Task: estimate the MACE-MPA-0 (machine-learned potential) result for cubic antiperovskite Ca3GeO (space group Pm-3m).
Answer: G_Hill 46.25 GPa, E_VRH 110.8 GPa, elastic constant C11 114.8 GPa, elastic constant C12 34.36 GPa and elastic constant C44 50.79 GPa

Task: estimate the MACE-MPA-0+D3(BJ) (machine-learned potential) result for monoclinic ordered Al0.5Ga1.5O3 (space group No. 8).
Answer: enthalpy of formation -2.4 eV/atom

Task: estimate the DFT (PBEsol) result for gamma-P3N5 (under uniaxial strain of -3.6% in the [001] direction, other dimensions fixed).
Answer: mean nearest-neighbor separation 1.661 angstrom, smallest first-neighbour distance of nitrogen 1.582 angstrom and longest center-to-vertex distance in the N coordination polyhedron 1.745 angstrom

Q: What does DFT (PBE) give for hexagonal VWN2 (space group No. 194) (remark: without LO-TO splitting)?
A: The highest-frequency Γ mode without LO–TO splitting is 638 1/cm.

Task: estimate the DFT (PBEsol) result for fcc Pt.
Answer: average volume per atom 15 A^3/atom
In experiments on Pt (Fm-3m), the volume is 15.08 Å³/atom (diffraction).

Q: What does MACE-MPA-0 (machine-learned potential) give for monoclinic Sn2GeSiO8 (space group No. 6) (+1% (001) biaxial strain)?
A: The average volume per atom is 11 A^3/atom.

Q: What does MACE-MPA-0 (machine-learned potential) give for orthorhombic AgB4Ge (space group No. 47)?
A: The enthalpy of formation is 0.5 eV/atom.

Q: What does r2SCAN meta-GGA give for trigonal LiSbTe2 (space group No. 164) (-3% uniaxial strain parallel to [0001])?
A: The average volume per atom is 28 A^3/atom.